Computed values

At the GGA-PBEsol level, Pb4SnSe5 (I4/mmm) shows an average volume per atom of 28.0 Å³ per atom.

According to r²SCAN, La3YN4 (Pm-3m) has an average volume per atom of 17.7 Å³ per atom.

According to GGA-PBE, YSc2In2N5 (I4mm) has an average volume per atom of 12.8 Å³ per atom.

According to PET-OMat-S (machine-learned potential), AgCuBr2 (R3m) has an average volume per atom of 26.8 Å³ per atom.

At the MACE-MPA-0 (machine-learned potential) level, dimanganese antimonide (P4/nmm) (remark: not the ground state) shows an average volume per atom of 16.7 Å³ per atom. Experiment gives it a volume of 18.17 Å³/atom (diffraction).

According to GGA-PBEsol, HZO (Pban) has an average volume per atom of 10.9 Å³ per atom.

According to PET-MAD-S 1.6 (machine-learned potential), Mg3Se2S (Cmc21) has an average volume per atom of 25.1 Å³ per atom.

According to r²SCAN, MoO3 (P6/mmm) has an average volume per atom of 14.9 Å³ per atom. In experiments on MoO3 (Pnma), the volume is 12.69 Å³/atom (diffraction).

According to GGA-PBE, AlIn4Ga3N8 (P-4) has an average volume per atom of 13.6 Å³ per atom.

At the r²SCAN level, Ru3Ga (I4/mmm) shows an average volume per atom of 13.7 Å³ per atom.

At the rVV10 level, InGaS2 (P63mc) shows an average volume per atom of 24.8 Å³ per atom.

According to PET-OMat-S (machine-learned potential), AlCo3 (Pm-3m) has an average volume per atom of 11.4 Å³ per atom.

At the PET-OMAD-S (machine-learned potential) level, AgAuCd2Sb2 (P-4m2) shows an average volume per atom of 23.5 Å³ per atom.

According to GGA-PBE, InAlO3 (R3c) has an average volume per atom of 10.5 Å³ per atom.

According to GGA-PBEsol, titanium orthosilicate (Cmmm) has an average volume per atom of 9.1 Å³ per atom.

At the GGA-PBE level, Co4PdPtNi8 (P2/m) shows an average volume per atom of 11.7 Å³ per atom.

According to SevenNet-l3i5 (machine-learned potential), Pb4Te3S (Pm-3m) has an average volume per atom of 33.7 Å³ per atom.

At the GGA-PBE level, HfZr2N3 (P-3m1) shows an average volume per atom of 12.0 Å³ per atom.

According to PET-OMat-S (machine-learned potential), CrWN2 (Pmm2) has an average volume per atom of 9.3 Å³ per atom.

According to GGA-PBEsol, Sc2InN3 (Immm) has an average volume per atom of 11.6 Å³ per atom.

At the GGA-PBEsol level, aluminum monoxycarbide (R3m) shows an average volume per atom of 11.4 Å³ per atom.

At the GGA-PBEsol level, BaFe2S3 (Cmcm) shows an average volume per atom of 19.0 Å³ per atom. When BaFe2S3 (Cmcm) is measured, the volume is 21.70 Å³/atom (diffraction).

At the vdW-DF-cx level, sulfur (C2) (remark: doubtful: it relaxed to a cell whose proportions differ from the given one's by over 8%) shows an average volume per atom of 21.2 Å³ per atom. In the lab, S (Fddd) shows a volume of 25.76 Å³/atom (298 K, diffraction).

At the GGA-PBEsol level, Hf2ZrCN (R3m) shows an average volume per atom of 14.4 Å³ per atom.